First-principles data

Within rev-vdW-DF2, Nb2MoSe2Te4 (space group P3m1) is found to have a formation energy of -0.45 eV atom⁻¹.

Zr<sub>2</sub>Cr<sub>2</sub>AlC<sub>3</sub> (space group P6<sub>3</sub>/mmc) was studied in r2SCAN (remark: doubtful: it includes the strain energy of another functional's geometry), where its formation energy equals -0.50 eV atom⁻¹.

C<sub>5</sub>FeO<sub>5</sub> (space group C2/c) was studied in r2SCAN+rVV10 (remark: doubtful), where its hole effective mass m<sub>h</sub>* harmonically averaged over directions equals 5.988 m_e.

Within MACE-MPA-0 (machine-learned potential), ZrW<sub>3</sub>SSe<sub>7</sub> (space group Cm) (remark: doubtful: it includes the strain energy of another functional's geometry) is found to have a formation energy of -0.64 eV atom⁻¹.

Within r2SCAN, BaMgAgGa (space group R3m) (under 1.5 GPa) is found to have a volume change of -3.801 %.

PdNi<sub>3</sub>Si<sub>2</sub> (space group P-6m2) was studied in r2SCAN, where its V/N equals 11.7 Å3/atom.

Ti<sub>4</sub>Rh<sub>4</sub>Bi<sub>3</sub>As (space group P-43m) was studied in HSE06, where its strong-absorption onset (α = 10 μm⁻¹) equals 2.181 eV, its 589 nm reflectivity equals 46.87 %, its real part of the complex refractive index at 589 nm equals 5.325, its k at 589 nm equals 0.295 and its k at 193 nm equals 2.356.

Within PET-OMat-S (machine-learned potential), HfNiC<sub>2</sub> (space group P4/nmm) is found to have a G<sub>H</sub> of 114.9 GPa, a Hill Young's modulus E<sub>H</sub> of 295.0 GPa, a c<sub>11</sub> of 375.1 GPa, a c<sub>12</sub> of 170.2 GPa, a c<sub>13</sub> of 119.2 GPa and a c<sub>33</sub> of 488.0 GPa.

Within sX-LDA, M'-type YTaO<sub>4</sub> ([100]–[010] shear strain: +2.4%) is found to have a calculated smallest direct gap of 5.737 eV. In the lab, unstrained YTaO4 (C2/c) shows an optical gap of 5.0 eV (single crystal, absorption edge from Tauc plots of polarized transmittance).

Within PBEsol, W<sub>3</sub>N (space group P6<sub>3</sub>22) (under 3 GPa) is found to have an electronic DOS in a window of about ±0.2 eV centered on the Fermi energy of 0.524 states/eV per atom.

CsGeO<sub>6</sub>Cl (space group P312) (uniaxial strain ∥ [11-20]: +0.8%) was studied in r2SCAN0, where its calculated smallest direct gap equals 5.420 eV.

Within r2SCAN, B<sub>7</sub>N<sub>2</sub>P<sub>5</sub> (space group I-4m2) is found to have a crystallographic density D<sub>x</sub> of 3.081 g cm⁻³, a nearest-neighbor distance averaged over all atoms of 1.840 Å, an a of 3.047 Å, a c lattice constant of 30.02 Å and an average of the 4 shortest interatomic distances from the B site of 1.866 Å.

Nb<sub>3</sub>GaC<sub>2</sub> (space group P6<sub>3</sub>/mmc) was studied in HSE06, where its V/N equals 13.2 Å3/atom.

Within r2SCAN, Sc<sub>3</sub>Mn<sub>2</sub>PtGe<sub>3</sub> (space group Amm2) (ferromagnetic) is found to have a net spin moment of 0.84 μB/atom.

Within PET-OMat-S (machine-learned potential), Cs<sub>3</sub>FeO<sub>4</sub> (space group I4/mmm) is found to have a V/N of 24.2 Å3/atom.

Within PBEsol, RbKNaAs (space group P6<sub>3</sub>mc) (constrained to the RbKNaSb lattice) is found to have a G<sub>H</sub> of 4.96 GPa, a Hill Young's modulus E<sub>H</sub> of 12.30 GPa, a c<sub>11</sub> of 16.26 GPa, a c<sub>12</sub> of 6.61 GPa, a c<sub>13</sub> of 5.34 GPa and a c<sub>33</sub> of 8.29 GPa.

W<sub>3</sub>VMn<sub>8</sub> (space group P3m1) (+2.4% equibiaxial strain in (0001), other strain components zero) was studied in PBEsol, where its calculated band gap equals 0.00 eV.

SnO (space group Pmn2<sub>1</sub>) (-1.5% equibiaxial strain in (100), other strain components zero) was studied in TASK, where its CBM effective mass equals 0.36 m_e.

PbP<sub>2</sub>O<sub>6</sub> (space group P-31m) (under 7.5 GPa) was studied in PBEsol, where its hole effective mass m<sub>h</sub>* harmonically averaged over directions equals 0.539 m_e.

Within PET-OMat-S (machine-learned potential), Ta<sub>2</sub>MoCo<sub>8</sub>Ni (space group P3m1) is found to have a G<sub>H</sub> of 85.62 GPa, a Hill Young's modulus E<sub>H</sub> of 224.6 GPa, a c<sub>11</sub> of 342.1 GPa, a c<sub>12</sub> of 131.0 GPa, a c<sub>13</sub> of 127.8 GPa and a c<sub>33</sub> of 329.4 GPa.

Within HSE12s, Ta<sub>2</sub>CuCo<sub>3</sub>Ni<sub>2</sub> (space group Cmmm) is found to have an electronic DOS in a window of about ±0.2 eV centered on the Fermi energy of 0.253 states/eV per atom.

Within PBEsol, Co<sub>8</sub>BC<sub>3</sub> (space group C2/m) (collinear AFM, moments changing sign from one (001) plane to the next) is found to have a V/N of 8.9 Å3/atom.

Within PBEsol, FeNi2 (space group Pnma) is found to have a net spin moment of 1.32 μB/atom. When FeNi2 (alloy, Fm-3m) is measured, the saturation moment per atom is 1.444 μB (2 K, SQUID).

Ca2Se3 (space group P-1) (on the lattice of Ba2Se3) was studied in HSE06, where its calculated band gap equals 1.57 eV.

Within r2SCAN, TaAs (space group I4<sub>1</sub>md) (uniaxial strain ∥ [100]: -2%) is found to have a strain energy per atom of 4.464 meV per atom and an axial stress under uniaxial loading (tensile positive) of -4.396 GPa.

HfZnBi (space group I4/mmm) ([110]–[001] shear strain: +4.5%) was studied in vdW-DF, where its electronic DOS in a window of about ±0.2 eV centered on the Fermi energy equals 0.456 states/eV per atom.

Within rVV10, Ti4S2Te3Se3 (space group Pm) (on the lattice of W4S2Te3Se3) is found to have a calculated band gap of 0.00 eV.

BeCaO<sub>2</sub> (space group I-42d) ((001) in-plane biaxial strain of +1%) was studied in revTPSS, where its median energy of optical transitions equals 9.234 eV, its strain energy per atom equals 1.579 meV per atom and its direction-averaged in-plane stress σ<sub>ip</sub> (positive for tension) equals 2.590 GPa.

Au<sub>2</sub>Cu<sub>3</sub>NiGa<sub>2</sub> (space group Amm2) was studied in PBEsol, where its electronic DOS in a window of about ±0.2 eV centered on the Fermi energy equals 0.356 states/eV per atom, its G<sub>H</sub> equals 34.58 GPa, its Hill Young's modulus E<sub>H</sub> equals 96.70 GPa, its ν (Hill average) equals 0.398, its longitudinal sound velocity v<sub>l</sub> (polycrystalline) equals 4.124 km s⁻¹ and its polycrystalline shear wave velocity equals 1.696 km s⁻¹.

RbAsCl4 (space group C2) was studied in PBEsol, where its crystallographic density D<sub>x</sub> equals 2.622 g cm⁻³, its nearest-neighbor distance averaged over all atoms equals 2.487 Å, its a equals 10.07 Å, its unit-cell parameter b equals 5.348 Å, its c lattice constant equals 7.777 Å and its lattice parameter β (conventional cell) equals 114.0 degrees.

Sn2ZnO2Cl2 (space group C2/m) was studied in rev-vdW-DF2, where its hole effective mass m<sub>h</sub>* harmonically averaged over directions equals 0.966 m_e.

Ba<sub>2</sub>Sr<sub>4</sub>N<sub>3</sub>H<sub>3</sub> (space group C2/m) ((010) in-plane biaxial strain of +1%) was studied in HSE03 (remark: doubtful), where its hole effective mass m<sub>h</sub>* harmonically averaged over directions equals 1.808 m_e.